Computed values

compound  space group  system  theory  computed band gap E$_g$ [eV]  expt.
w-BAs  -  -  LAK  1.7  BAs (cubic, F-43m): band gap = 1.81 eV
orthorhombic ordered Mo$_{0.25}$W$_{0.75}$S$_2$  Imm2, #44  -3% (010) biaxial strain  LDA  0.8  Mo0.25W0.75S2 (alloy, P63/mmc): band gap = 2.27 eV (1 layer, 300 K, scanning tunnelling spectroscopy)
monoclinic La$_4$S$_5$O  Cm, #8  -1.2% (001) biaxial strain  HSE06@PBE  3.3  -
TlPbI3  Pm-3m  at 6 GPa  GW (G0W0@PBE)  1.1  TlPbI3 (Cmcm) at ambient pressure: band gap = 2.25 eV (single crystal)